| formula | symmetry | method | volume [Å³/atom] | observed |
|---|---|---|---|---|
| Ge3N8Si2Sn | Pm, no. 6 | PET-MAD-S 1.6 (machine-learned potential) | 12.3 | - |
| Cd2Pb3Te5 | C2/m, no. 12 | DFT (PBEsol) | 30.5 | - |
| HfVO4 | P21/c | DFT (PBEsol) | 11.0 | - |
| GeSb2Se5Sn | Cm, no. 8 | r2SCAN meta-GGA | 28.1 | - |
| O8Si3Zr | P2/m, no. 10 | DFT (PBEsol) | 9.0 | - |
| B2 RuSc | - | DFT (PBEsol) | 15.9 | volume 16.43 Å³/atom (diffraction) |
| C3GeSn4 | P-43m, no. 215 | PET-OMAD-S (machine-learned potential) | 18.7 | - |
| HfSSe | P-3m1, no. 164 | PET-OMat-S+D3(BJ) (machine-learned potential) | 22.9 | - |
| CrMoSi4 | C2/m, no. 12 | MACE-MPA-0 (machine-learned potential) | 12.9 | - |
| beta-Zr | Im-3m | MACE-MPA-0 (machine-learned potential) | 23.3 | volume 23.72 Å³/atom (diffraction) |
| CdMg2O3 | R3, no. 146 | MACE-MPA-0 (machine-learned potential) | 13.7 | - |
| CoNiSi | Pnma, no. 62 | PET-OMat-S (machine-learned potential) | 10.8 | - |
| A7 Sb | - | DFT-LDA | 29.3 | volume 30.14 Å³/atom (diffraction) |
| Ag5CuSn6 | R-3, no. 148 | DFT (PBEsol) | 21.8 | - |
| ordered CoGe0.5Si0.5 | P2_1, no. 4 | MACE-MPA-0 (machine-learned potential) | 11.5 | - |
| AsGa | - | PW91 | 23.9 | volume 22.59 Å³/atom (diffraction) |
| HgS2Se2Zn3 | P1, no. 1 | PET-OMat-S+D3(BJ) (machine-learned potential) | 22.5 | - |
| NbO4V | Pmn2_1, no. 31 | DFT-LDA | 10.5 | - |
| ordered W0.5Mo0.5S2 | Pmma, no. 51 | PET-OMAD-S+D3(BJ) (machine-learned potential) | 16.4 | - |
| TiSn3S8 | R-3m | optB86b-vdW | 22.5 | - |
| P4ThY | Pmn2_1, no. 31 | PET-OMat-S (machine-learned potential) | 20.4 | - |
| fcc Ru | - | PET-MAD-S 1.6 (machine-learned potential) | 13.6 | Ru (P63/mmc): volume 13.55 Å³/atom (diffraction) |
| Sr2ZrTiO6 | P4/mmm | rigid-ion Morse (force field) | 13.2 | - |
| O4ScTa | Cmmm, no. 65 | MACE-MPA-0 (machine-learned potential) | 12.2 | - |
| T2-MgAl2C2 | P-3m1 | r2SCAN meta-GGA | 11.4 | volume 11.49 Å³/atom (298 K, diffraction) |
| TiW5 | Cmmm, no. 65 | EAM (force field) | 16.1 | - |
| B3Co2Hf3Ru | Amm2, no. 38 | SevenNet-0 (machine-learned potential) | 12.3 | - |
| ordered In0.75Ga0.25P | Amm2, no. 38 | r²SCAN+D3(BJ) | 24.0 | - |
| Ge2MgO6Zn | R3, no. 146 | rigid-ion Morse (force field) | 9.8 | - |
| GeS5SbScSn | P3m1, no. 156 | rVV10 | 23.2 | - |
| cubic F2Pb | - | DFT-LDA | 16.3 | volume 17.38 Å³/atom (diffraction) |
| Cl6CrCs2Fe | C2/m, no. 12 | DFT (PBEsol) | 25.9 | - |